MS-PBEl run on RhAgPtAl₅ (P3m1, #156) finished: cell volume per atom = 16 Å³/atom
r2SCAN run on Hg₄ZnSe₂Te₃ (R3m, #160) finished: cell volume per atom = 32 Å³/atom
PET-OMAD-S+D3(BJ) (machine-learned potential) run on InGa6P3As4 (R3m), +1% biaxial strain in the (0001) plane finished: cell volume per atom = 22 Å³/atom
CHGNet 0.3.0 (machine-learned potential) run on Ti₂Ru₇ (Fmmm, #69), +1.5% [001] uniaxial strain finished: cell volume per atom = 15 Å³/atom
PET-OMAD-S (machine-learned potential) run on Sc4Sb2PS (P4/mmm) finished: cell volume per atom = 21 Å³/atom
PBEsol run on ScPtNiCu (Pmmm, #47) finished: cell volume per atom = 14 Å³/atom
BEEF-vdW run on Sb₄S₃Se₂Te (P3m1, #156) finished: cell volume per atom = 29 Å³/atom
SevenNet-l3i5+D3(BJ) (machine-learned potential) run on C₂HgN₂Se₂ (C2/m, #12) (remark: doubtful: it relaxed to a cell whose proportions differ from the given one's by over 8%) finished: cell volume per atom = 21 Å³/atom
PBEsol run on ZnCu₄In (F-43m, #216) finished: cell volume per atom = 14 Å³/atom
PBEsol run on VTiSi₄ (F222, #22) finished: cell volume per atom = 13 Å³/atom
MACE-MPA-0 (machine-learned potential) run on A15 Ti₃Ir, +1.5% [110] uniaxial strain finished: cell volume per atom = 15 Å³/atom; vs experiment: unstrained Ti3Ir (Pm-3n): volume 15.71 Å³/atom (diffraction)
r2SCAN run on In₂Al₆AsPSb₆ (Cm, #8), under biaxial strain of -4.5% in the (001) plane finished: cell volume per atom = 27 Å³/atom
MS-B86bl run on Hf2TiSiO8 (P2/m), at 9 GPa finished: cell volume per atom = 11 Å³/atom
r2SCAN run on Pt₃CuGe₆ (R-3m, #166), +3% [0001] uniaxial strain finished: cell volume per atom = 18 Å³/atom
SOGGA11 run on Al₂NP (Pmn2₁, #31) finished: cell volume per atom = 15 Å³/atom
TM run on CaLaY₂Te₄ (Cmmm, #65) finished: cell volume per atom = 30 Å³/atom
HSE06 run on rocksalt indium(III) phosphide (Fm-3m, #225) finished: cell volume per atom = 21 Å³/atom; vs experiment: InP (F-43m): volume 25.41 Å³/atom (diffraction)
SevenNet-l3i5 (machine-learned potential) run on Co2Ni2AgAl5 (P2/m) finished: cell volume per atom = 13 Å³/atom
OFR2 run on rutile WO2 (P42/mnm) finished: cell volume per atom = 11 Å³/atom; vs experiment: WO2 (P21/c): volume 11.09 Å³/atom (diffraction)
r2SCAN run on CrGa (P2₁, #4) finished: cell volume per atom = 15 Å³/atom; vs experiment: CrGa (R-3m): volume 13.78 Å³/atom (diffraction)
r2SCAN run on Pt₃Ge (I4/mcm, #140), P = 9 GPa finished: cell volume per atom = 15 Å³/atom
HSE06 run on Ni₃InSnS₂ (R-3m, #166), under biaxial strain of +1.5% in the (0001) plane finished: cell volume per atom = 16 Å³/atom
PBEsol run on RhCu4Al5 (C2/m), +4.5% biaxial strain in the (010) plane finished: cell volume per atom = 15 Å³/atom
r2SCAN run on CaCu₄In (F-43m, #216) finished: cell volume per atom = 16 Å³/atom